Compound, Symmetry, System, experiment, Theory, Remark, Average volume per atom [Å³ per atom]
Nb4TiCN4, "R3m, No. 160", P = 7.5 GPa, -, DFT-r2SCAN, -, 10.4
pyrargyrite silver orthothioantimonite, -, under biaxial strain of -2.4% in the (0001) plane, unstrained Ag3SbS3 (R3c): volume 21.91 Å³/atom (diffraction), DFT (LDA), -, 20.3
SrTiO3, P4mm, -, SrTiO3 (Pm-3m): volume 11.91 Å³/atom (diffraction), AM05, -, 11.9
SrZrO3, Cmcm, -0.75% biaxial strain in the (001) plane, unstrained SrZrO3 (Pnma): volume 13.79 Å³/atom (diffraction), DFT-PBEsol, -, 13.6
face-centered cubic columbium, -, -, Nb (Im-3m): volume 17.98 Å³/atom (diffraction), GFN1-xTB (tight binding), -, 19.2
HgMnSi, "F-43m, No. 216", -, -, DFT-PBE, not the ground state, 20.4
CaF2-type nickel disilicide, -, -2.25% uniaxial deformation along [110], unstrained NiSi2 (Fm-3m): volume 13.17 Å³/atom (diffraction), DFT-PBE, -, 13.4
Sr2TiSnO6, "P4/mmm, No. 123", P = 8 GPa, -, DFT-PBE, -, 12.5
Pb3STe2, "Cmcm, No. 63", -, -, DFT-PBEsol, -, 31.0
LaZn3Si2, "P6/mmm, No. 191", starting from the P6/mmm structure, -, DFT-r2SCAN, -, 18.1
LaNdB4C4, "P4/m, No. 83", -, -, DFT-PBEsol, -, 11.0
W2Nb2Si3Ge, "Pmm2, No. 25", -, -, MS2, -, 15.4
Hf2NbO6, "P-3m1, No. 164", -, -, MACE-MPA-0 (machine-learned potential), -, 10.8
RuNi2Si6, "P-3m1, No. 164", -, -, DFT-r2SCAN, -, 13.6
CsRbSn2Cl6, P4/mmm, -, -, PET-OMat-S (machine-learned potential), -, 35.5
SnGeSe2, P4/mmm, -, -, DFT-PBE, -, 25.6